tetragonal Zr2AgGa (P4/mmm, tetragonal) by PBEsol → density of states within about 0.2 eV of the Fermi level 0.824 states/eV per atom, mean Fermi velocity 3.859 10⁵ m/s, shear modulus (Hill average) 44.59 GPa, Young's modulus (Hill average) 118.9 GPa, elastic constant C11 145.9 GPa, elastic constant C12 99.70 GPa
trigonal CdZn2Se2Te (P3m1, trigonal) by HSE06 → calculated smallest direct gap 0.741 eV, hole mass (harmonic mean over directions) 0.287 m_e
monoclinic Mo2WSe6 (Cm, monoclinic) by GLLB-SC → calculated band gap 1.6 eV
trigonal Cu2Ga (P-3m1, trigonal) by r2SCAN+SOC → volume 12 Å³/atom
rhombohedral YSc2AlO6 (R3, rhombohedral) by MACE-MPA-0 (machine-learned potential) → shear modulus (Hill average) 71.28 GPa, Young's modulus (Hill average) 180.2 GPa, highest zone-centre vibration of the computed cell 632.0 cm⁻¹, energy of mixing from YSc3O6 and YAl3O6 in the R-3 structure 18.38 meV/atom, Poisson's ratio (Hill average) 0.264, longitudinal speed of sound in a polycrystal 7.522 km/s
tetragonal MoV2 (I4_1/amd, tetragonal) by HISS → density of states within about 0.4 eV of the Fermi level 0.413 states/eV per atom, highest zone-centre vibration of the computed cell 464.4 cm⁻¹
Mn4RhAu3 (I4/mmm) by PBEsol (remark: not the ground state) → elastic constant C13 143.4 GPa, elastic constant C33 177.6 GPa, elastic constant C44 88.82 GPa, largest spin moment on one atom 3.825 μB, Poisson's ratio (Hill average) 0.361, longitudinal speed of sound in a polycrystal 3.949 km/s
cubic Ag7P (Fm-3m, cubic) by LDA (VWN) (remark: doubtful) → density of states within about 0.2 eV of the Fermi level 0.295 states/eV per atom
hexagonal SrAu5 (P6/mmm, hexagonal), lattice fixed to that of SrPt5 by r2SCAN (remark: doubtful) → phonon-limited resistivity at 300 K 23 μΩ cm
AgCNS (Pnnm) by r2SCAN → volume 20 Å³/atom; vs expt.: volume 20.16 Å³/atom (diffraction)
orthorhombic Nb5Zn (Cmmm, orthorhombic) by HSE06 → density of states within about 0.2 eV of the Fermi level 0.835 states/eV per atom
cubic ZrNiCuAl (F-43m, cubic) by TPSS → density of states within about 0.2 eV of the Fermi level 0.438 states/eV per atom, mean Fermi velocity 3.739 10⁵ m/s